Simulation summary

With PBE, we obtain for the (010) face of orthorhombic ordered Ba0.5Sr0.5ZnOS [Amm2] (5.8 Å thick) a calculated E_g of 2.29 eV.

With PBE, we obtain for the (010) surface of NaLiAl2O4 [C2/m] (5.7 Å film) a calculated E_g of 3.58 eV.

Calculations on the (100) face of orthorhombic PtNiSi2 [Pmn2_1] (5.3 Å thick) with r2SCAN yield a calculated E_g of 0.00 eV.

When YNbO4 (C2/c) is measured, the band gap is 4.1 eV (powder, absorption edge and luminescence excitation). With HSE06@PBE, we obtain for monoclinic YNbO4 [P2_1] a calculated E_g of 4.57 eV.

Calculations on monoclinic ordered GaP0.5Sb0.5 [Pm] with LDA yield a calculated E_g of 0.21 eV.

With PBE, we obtain for a (010) film of WGeSi (t_film ≈ 8 Å, surface ∥ parent {001}_tet, Ta replacing the outermost Ge) a calculated E_g of 0.00 eV.

Experimentally, PbSe (Fm-3m) has a band gap of 0.26 eV (NaCl type, at L). With GW (G0W0 from PBE), we obtain for rocksalt PbSe [Fm-3m] a calculated E_g of 0.72 eV.

Experimentally, WS2 (R3m) has an optical gap of 2.12 eV (nanostructure, 1 layer, 12 K, reflection contrast). With HSE06@PBE, we obtain for a sheet of 3R-WS2 [R3m] (layer count 2) a calculated E_g of 1.90 eV.

With BLYP, we obtain for Au3In [Pmmn] a calculated E_g of 0.00 eV.

Calculations on monoclinic ordered Ge0.5Si2.5N4 [Pm] with LAK yield a calculated E_g of 4.86 eV.

Calculations on monoclinic W2ReS6 [Cm] with rev-vdW-DF2 yield a calculated E_g of 0.00 eV.

With PBEsol, we obtain for triclinic ordered NaGaSi0.5Ge1.5O6 [P1] a calculated E_g of 3.16 eV.

With HSE06@PBE, we obtain for rhombohedral ordered NaTa0.5Nb0.5O3 [R3m] a calculated E_g of 4.19 eV.

With PBE, we obtain for the (100) face of tetragonal BiSi2NbO8 [I-4m2] (10.3 Å thick) a calculated E_g of 1.81 eV.

With MS2, we obtain for cubic ordered LiMgAs0.75P0.25 [P-43m] a calculated E_g of 1.64 eV.

With WC, we obtain for the (11-20) face of rhombohedral AgSnTeSe [R3m] (6.3 Å thick) a calculated E_g of 0.00 eV.

As measured, SiO2 (P3221) has a band gap of 9.0 eV (quartz, approximate). Calculations on alpha-quartz SiO2 [P3221] with PBEsol yield a calculated E_g of 5.74 eV.

With PBEsol, we obtain for the (100) face of monoclinic Y2Sc2InN5 [C2/m] (9.5 Å thick) a calculated E_g of 0.00 eV.

Calculations on monoclinic ordered Na0.25Li0.75NbO3 [C2] with SCAN yield a calculated E_g of 4.35 eV.

Calculations on a (110) film of SnSe (about 11 Å thick, with S for the outermost Se) with HSE06 yield a calculated E_g of 0.00 eV.

As measured, bulk Ag (Fm-3m) has a band gap of 0 eV (a metal, no gap). Calculations on the (10-10) face of hexagonal close-packed Ag (7.5 Å thick) with LDA yield a calculated E_g of 0.00 eV.

Calculations on trigonal ordered GaTe0.25Se0.25S0.5 [P3m1] with PBE0 yield a calculated E_g of 1.76 eV.

When bulk CdTe (F-43m) is measured, the band gap is 1.5 eV (bulk). Calculations on the (110) face of zincblende CdTe (13.8 Å thick) with PBEsol+D3 yield a calculated E_g of 1.38 eV.

Calculations on a (110) film of Co (thickness ~9 Å, Ni replacing the outermost Co atoms) with PBEsol yield a calculated E_g of 0.00 eV.